Computed values

crystal & symmetry & case & method & result & experimental value \\
\hline
SiGe & P3m1 & - & DFT-PBE & lattice parameter a 3.970 angstrom; length of lattice vector c 9.716 angstrom & - \\
Sc5Si3 & P63/mcm & titanium-on-scandium substitution (Ti_Sc) (8-fold site), 5% Ti & DFT-r2SCAN & lattice parameter a 7.874 angstrom; length of lattice vector c 5.795 angstrom; mean dopant-site bond length (CN = 8) 2.778 angstrom; atomic volume change ΔΩ/Ω0 -1.326 % & - \\
MgAg2SnS4 & I-4 & Bi substituting for Sn, 1 in 4 & DFT-PBEsol & lattice parameter a 5.758 angstrom; length of lattice vector c 11.34 angstrom; mean dopant-site bond length (CN = 4) 2.606 angstrom; atomic volume change ΔΩ/Ω0 1.299 % & - \\
K4Cl3Br & R-3m & - & DFT-PBEsol & lattice parameter a 4.466 angstrom; length of lattice vector c 43.83 angstrom & - \\
orthorhombic PtSi & Pnma & - & DFT-PBE & lattice parameter a 5.661 angstrom; length of lattice vector b 3.626 angstrom; length of lattice vector c 6.011 angstrom; density 12.01 g/cc; mean nearest-neighbour (NN) spacing 2.444 angstrom; avg. distance from Si to its 8 NNs 2.632 angstrom & a = 5.577 Å (diffraction, on the paper's own axes), density 12.4 g/cm³ (MnP type) \\
Cs3KBr2I2 & R-3m & - & DFT-PBEsol & lattice parameter a 5.097 angstrom; length of lattice vector c 50.77 angstrom; density 3.713 g/cc; mean nearest-neighbour (NN) spacing 3.584 angstrom; avg. distance from K to its 6 NNs 3.388 angstrom & - \\
Ta2NbGe4Si2 & C222 & - & DFT-PBEsol & lattice parameter a 4.888 angstrom; length of lattice vector b 8.458 angstrom; length of lattice vector c 6.684 angstrom; density 9.632 g/cc; mean nearest-neighbour (NN) spacing 2.604 angstrom; closest atom–atom distance 2.592 angstrom & - \\
AgCuSn & I4/mmm & gold-on-copper substitution (Au_Cu), 25% Au & DFT-r2SCAN & lattice parameter a 4.231 angstrom; length of lattice vector c 12.80 angstrom; mean dopant-site bond length (CN = 12) 2.876 angstrom; atomic volume change ΔΩ/Ω0 3.700 % & - \\
ZrS & - & (10-10) surface slab, about 12 Å thick & DFT-PBEsol & lattice parameter a 3.359 angstrom; length of lattice vector b 7.002 angstrom; mean nearest-neighbour (NN) spacing 2.559 angstrom; vertical height h between the lowest and highest atoms 10.73 angstrom & - \\
ZrTa3C4 & Pm-3m & - & DFT-PBEsol & lattice parameter a 4.490 angstrom & - \\
Ge3Si3N8 & Imm2 & - & DFT-PBE & lattice parameter a 5.679 angstrom; length of lattice vector b 5.703 angstrom; length of lattice vector c 8.052 angstrom & - \\
Si7C6Ge & Imm2 & indium-on-silicon substitution (In_Si) (site 3 of 4), 14.3% In & DFT-PBE & lattice parameter a 3.146 angstrom; length of lattice vector b 23.34 angstrom; length of lattice vector c 4.741 angstrom; mean dopant-site bond length (CN = 4) 2.242 angstrom; atomic volume change ΔΩ/Ω0 7.409 % & - \\